Q: What does r²SCAN give for Zr₁₂Sn₂TaMoO₃₂ (Fmm2) (remark: the magnetic order is undecided)?
A: The largest local moment is 1.64 μB, the magnetization is 0.06 T and the energy by which FM order is favored over the best competing order is 0.0 meV per magnetic atom.

Task: estimate the r²SCAN result for FeGaAlSe4 (I-4).
Answer: largest local moment 3.32 μB, magnetization 0.00 T and energy by which FM order is favored over the best competing order -17 meV per magnetic atom

Q: What does r²SCAN give for perovskite scandium chromite?
A: The largest local moment is 2.32 μB, the magnetization is 0.00 T and the energy by which FM order is favored over the best competing order is -22 meV per magnetic atom.
As measured, it has an ordered moment of 2.7 μB (for Cr, at 1.5 K, by neutron diffraction, on a powder).

Task: estimate the r2SCAN+rVV10 result for NaPb₁₂MoS₁₄ (R3̄) (remark: the magnetic order is undecided).
Answer: largest local moment 2.05 μB, magnetization 0.05 T and energy by which FM order is favored over the best competing order 1 meV per magnetic atom

Q: What does r2SCAN+rVV10 give for KBa₂Pu₂O₆F (Cmc2₁) (remark: the magnetic order is undecided)?
A: The largest local moment is 3.52 μB, the magnetization is 0.00 T and the energy by which FM order is favored over the best competing order is -1 meV per magnetic atom.

Q: What does r²SCAN give for CoGa2 (P4/mmm)?
A: The largest local moment is 0.07 μB, the magnetization is 0.02 T and the magnitude of the spin polarisation of the Fermi-level density of states is 4 %.

Q: What does r²SCAN give for Fe2Au (I4/mmm) (remark: the magnetic order is undecided)?
A: The largest local moment is 3.14 μB, the magnetization is 0.00 T, the magnitude of the spin polarisation of the Fermi-level density of states is 0.00 % and the energy by which FM order is favored over the best competing order is -2 meV per magnetic atom.

Q: What does r²SCAN give for L21 ScCo₂Si?
A: The largest local moment is 1.04 μB, the magnetization is 0.00 T, the magnitude of the spin polarisation of the Fermi-level density of states is 0.00 % and the energy by which FM order is favored over the best competing order is -10 meV per magnetic atom.

Task: estimate the r2SCAN+U result for Er8WMo7O24 (P1) (remark: 4f moments left out).
Answer: largest local moment 1.68 μB, magnetization 0.00 T and energy by which FM order is favored over the best competing order -52 meV per magnetic atom

Q: What does r²SCAN give for Co₄SiP₃ (Pm) (remark: the magnetic order is undecided)?
A: The largest local moment is 0.12 μB, the magnetization is 0.05 T, the magnitude of the spin polarisation of the Fermi-level density of states is 37 % and the energy by which FM order is favored over the best competing order is 1 meV per magnetic atom.

Q: What does r²SCAN give for Ru₃Al (P6₃/mmc)?
A: The largest local moment is 0.63 μB, the magnetization is 0.41 T, the magnitude of the spin polarisation of the Fermi-level density of states is 3 % and the energy by which FM order is favored over the best competing order is 6 meV per magnetic atom.

Q: What does r2SCAN+rVV10 give for TcBr3 (Pmmn)?
A: The largest local moment is 1.01 μB, the magnetization is 0.00 T and the energy by which FM order is favored over the best competing order is -33 meV per magnetic atom.

Task: estimate the r2SCAN+rVV10 result for V₇Te₁₀ (C2/m).
Answer: largest local moment 2.39 μB, magnetization 0.17 T, magnitude of the spin polarisation of the Fermi-level density of states 53 % and energy by which FM order is favored over the best competing order -77 meV per magnetic atom

Q: What does r²SCAN give for Ti₄TaTe₄ (I4/m)?
A: The largest local moment is 1.17 μB, the magnetization is 0.00 T and the energy by which FM order is favored over the best competing order is -46 meV per magnetic atom.

Task: estimate the r2SCAN+rVV10 result for CuNbF₈ (P2₁).
Answer: largest local moment 1.17 μB, magnetization 0.00 T and energy by which FM order is favored over the best competing order -107 meV per magnetic atom

Task: estimate the r2SCAN+U result for DyFeO₃ (dysprosium ferrite) (Pnma) (remark: 4f moments left out).
Answer: largest local moment 3.93 μB, magnetization 0.00 T and energy by which FM order is favored over the best competing order -207 meV per magnetic atom
As measured, it has a saturation magnetisation of 0.0128 T (orthoferrite, weak net moment).

Q: What does r²SCAN give for Ag₃PbRu₄O₁₂ (R3m)?
A: The largest local moment is 1.32 μB, the magnetization is 0.02 T, the magnitude of the spin polarisation of the Fermi-level density of states is 15 % and the energy by which FM order is favored over the best competing order is -94 meV per magnetic atom.

Task: estimate the r²SCAN result for Mn₃N (Cmmm).
Answer: largest local moment 4.05 μB, magnetization 0.06 T, magnitude of the spin polarisation of the Fermi-level density of states 24 % and energy by which FM order is favored over the best competing order -159 meV per magnetic atom

Q: What does r²SCAN give for ZrMnP (Pnma) (remark: the magnetic order is undecided)?
A: The largest local moment is 2.49 μB, the magnetization is 0.55 T, the magnitude of the spin polarisation of the Fermi-level density of states is 29 % and the energy by which FM order is favored over the best competing order is 3 meV per magnetic atom.
As measured, it has a net moment of 0.633 μB/atom (at 50 K, by magnetometry, on a single crystal).

Task: estimate the r²SCAN result for Ti4O3N (Pm-3m).
Answer: largest local moment 0.71 μB, magnetization 0.04 T, magnitude of the spin polarisation of the Fermi-level density of states 1 % and energy by which FM order is favored over the best competing order -50.3 meV per magnetic atom

Task: estimate the r²SCAN result for Rb8Mo3O12(AsO4) (P-1) (remark: the magnetic order is undecided).
Answer: largest local moment 0.43 μB, magnetization 0.02 T and energy by which FM order is favored over the best competing order 0.0 meV per magnetic atom

Q: What does HSE give for BaSrNiWO₆ (F4̄3m)?
A: The largest local moment is 1.74 μB, the magnetization is 0.00 T and the energy by which FM order is favored over the best competing order is -11 meV per magnetic atom.

Q: What does r²SCAN give for GdLuAcO₃N (Pnma)?
A: The largest local moment is 6.86 μB, the magnetization is 0.00 T and the energy by which FM order is favored over the best competing order is -2 meV per magnetic atom.

Task: estimate the r²SCAN result for ThNi₇ (P3̄m1).
Answer: largest local moment 0.59 μB, magnetization 0.29 T, magnitude of the spin polarisation of the Fermi-level density of states 62 % and energy by which FM order is favored over the best competing order 6 meV per magnetic atom